Computed values

crystal & space group & system & theory & remark & result & measured \\
\hline
orthorhombic AsNb$_{10}$Sn$_{3}$Ta$_{2}$ & #47 & Pb at the Sn position (Pb$_{\mathrm{Sn}}$) (next to 10 Nb and 2 Ta), on 1 of 6 sublattice sites & HSE06 & - & N(E) within ~0.4 eV of E$_{F}$ 0.743 states/eV per atom & - \\
orthorhombic CsF$_{8}$Rb$_{3}$ & #71 & - & r2SCAN+SOC & - & formation energy from the elements -1.83 eV per atom & - \\
trigonal AsGa$_{6}$N$_{4}$P & #156 & Sn at the Ga position (Sn$_{\mathrm{Ga}}$) (site 5 of 6), on 1 of 18 sublattice sites & r2SCAN-L & doubtful: it includes the strain energy of another functional's geometry & ΔE$_{sub}$ 1.62 eV & - \\
RuSnPb & Ima2 & - & SevenNet-l3i5 (machine-learned potential) & - & bulk modulus B 90 GPa & - \\
InNbO4 & P2/c & (010) surface, 5.8 Å film & HSE06 & - & average nearest-neighbour interatomic distance 1.911 angstrom; z$_{max}$ − z$_{min}$ of the slab's atomic positions 4.457 angstrom; closest atom–atom distance 1.844 angstrom & - \\
Sc2S3 & Fddd & Na substituting for Sc (site 1 of 2), 1 in 16 & r2SCAN+D3(BJ) & doubtful: it includes the strain energy of another functional's geometry & ΔE$_{sub}$ 5.92 eV & - \\
tetragonal Co$_{2}$MgP$_{2}$ & #139 & - & HSEsol & - & N(E) within ~0.4 eV of E$_{F}$ 0.354 states/eV per atom & - \\
orthorhombic Ir$_{2}$Si$_{3}$Ti$_{3}$ & #63 & neutral Ti vacancy defect (Vac$_{\mathrm{Ti}}$) (10-fold site), 48-atom simulation cell & HSE06 & - & N(E) within ~0.4 eV of E$_{F}$ 0.448 states/eV per atom & - \\
monoclinic Ag$_{4}$Fe$_{2}$SSe$_{7}$Sn$_{2}$ & #6 & - & TM & not the ground state; doubtful: it includes the strain energy of another functional's geometry & mixing energy relative to Ag$_{2}$FeSnSe$_{4}$ and Ag$_{2}$FeSnS$_{4}$ in the Pmn21 structure -0.599 meV/atom & - \\
4H-ZnS & P63mc & As substituting for Zn (site 2 of 2), 1 in 16 & PBEsol+D3 & - & total spin magnetic moment of the cell 1 μ_B; maximum local spin moment 0.245 μ_B & - \\
CdHfF6 & - & (001) film, about 8 Å thick, with Br for the outermost F & LDA & - & EA 5.08 eV & - \\
Zr5S4 & I4/m & - & AM05 & - & N(E) within ~0.4 eV of E$_{F}$ 0.662 states/eV per atom & - \\
hexagonal Al$_{3}$Pd$_{2}$Sc$_{3}$Si & #189 & - & WC & - & theoretical band-gap energy 0.00 eV & - \\
Ag3AsO4 & P-1 & - & HISS & - & theoretical max. energy gap near E$_{F}$ 2.318 eV; theoretical energy of the lowest unoccupied state relative to the highest occupied state 2.318 eV & Ag3AsO4 (P-43n): optical gap = 1.55 eV (from a Tauc plot for direct transitions, at an unstated temperature, by diffuse reflectance, on a powder) \\
orthorhombic Nb$_{3}$PdTi$_{4}$ & #47 & neutral Pd vacancy defect (Vac$_{\mathrm{Pd}}$), supercell size: 32 atoms, reference: pure elements & r²SCAN & - & formation energy 3.19 eV & - \\
tetragonal Cu$_{3}$HfTi & #129 & - & r2SCAN+SOC & - & N(E) within ~0.2 eV of E$_{F}$ 0.471 states/eV per atom & - \\
tetragonal NbRh$_{3}$Ti$_{2}$(110) & #123 & t$_{film}$ = 4.1 Å & PET-MAD-S 1.6 (machine-learned potential) & - & surface energy per unit area 2.12 J m-2 & - \\
orthorhombic Au$_{3}$Cu & #59 & - & HSE06 & - & N(E) within ~0.4 eV of E$_{F}$ 0.237 states/eV per atom & - \\
tetragonal K$_{2}$NaNbSe$_{4}$(100) & #121 & t$_{film}$ = 8.0 Å & GGA-PBEsol & doubtful: the cells may differ in a second way, such as a distortion that only some of them made, so their differences needn't come from the stated change & VBM depth below vacuum 5.75 eV & - \\
MnFe3 & P63/mmc & Ru substituting for Fe, 1 in 18 & r²SCAN & - & total spin magnetic moment of the cell 72.13 μ_B; maximum local spin moment 3.780 μ_B & - \\
hexagonal In$_{2}$N$_{2}$Sr & #194 & - & GGA-PBEsol & - & conduction-band effective mass 0.07 mₑ & - \\
cubic Cu$_{2}$O (dicopper oxide) & #224 & In at the Cu position (In$_{\mathrm{Cu}}$), on 1 of 32 sublattice sites & r²SCAN & - & cell parameter a 4.284 angstrom; average bond length at the dopant site (2 nearest neighbors) 2.344 angstrom; atomic volume change ΔΩ/Ω$_{0}$ 2.499 % & - \\
orthorhombic Ag$_{4}$InPd$_{2}$Sb & #71 & - & r2SCAN+SOC & - & N(E) within ~0.4 eV of E$_{F}$ 0.358 states/eV per atom & - \\
CoGeNi & - & (10-10) film, ~11 Å thick, indexed on the ordered crystal's axes, outermost Co replaced by Ir & BEEF-vdW & doubtful & work function φ 5.26 eV & - \\
stannite Cu$_{2}$GeHgS$_{4}$ & #121 & B at the Ge position (B$_{\mathrm{Ge}}$), on 1 of 4 sublattice sites & GGA-PBEsol & - & theoretical max. energy gap near E$_{F}$ 0.254 eV; theoretical energy of the lowest unoccupied state relative to the highest occupied state 0.000 eV & undoped Cu2GeHgS4 (high-temperature orthorhombic, Pmn21): band gap = 1.6 eV \\
Pb8Se5STe2 & F222 & - & GGA-PBEsol & - & formation energy from the elements -0.48 eV per atom & - \\
orthorhombic HfTe$_{5}$ (hafnium pentatelluride) & #63 & W at the Hf position (W$_{\mathrm{Hf}}$), on 1 of 6 sublattice sites & r2SCAN+rVV10 & - & ΔE$_{sub}$ 3.82 eV & - \\
orthorhombic IrPTe(010) & #29 & t$_{film}$ = 6.1 Å & LDA & - & theoretical minimum direct band gap 0.871 eV & - \\
tetragonal Al$_{3}$B$_{2}$Fe$_{5}$ & #127 & neutral Al vacancy defect (Vac$_{\mathrm{Al}}$) (15-fold site), 40-atom simulation cell & GGA-PBEsol & doubtful & total spin magnetic moment of the cell 17.96 μ_B & - \\
monoclinic Al$_{6}$Ti & #12 & - & GGA-PBEsol & - & N(E) within ~0.4 eV of E$_{F}$ 0.640 states/eV per atom & - \\
alpha-pentatantalum trisilicide & #140 & Fe at the Ta position (Fe$_{\mathrm{Ta}}$) (site 3 of 3), dopant: Fe, 5% & r²SCAN & - & N(E) within ~0.4 eV of E$_{F}$ 0.341 states/eV per atom; spin polarization ratio near the Fermi energy -1.91 %; total spin magnetic moment of the cell 3.447 μ_B; maximum local spin moment 2.988 μ_B & - \\
tetragonal BPSi$_{2}$ & #122 & Sb at the P position (Sb$_{\mathrm{P}}$), on 1 of 16 sublattice sites & vdW-DF-cx & doubtful: it includes the strain energy of another functional's geometry & ΔE$_{sub}$ 1.90 eV & - \\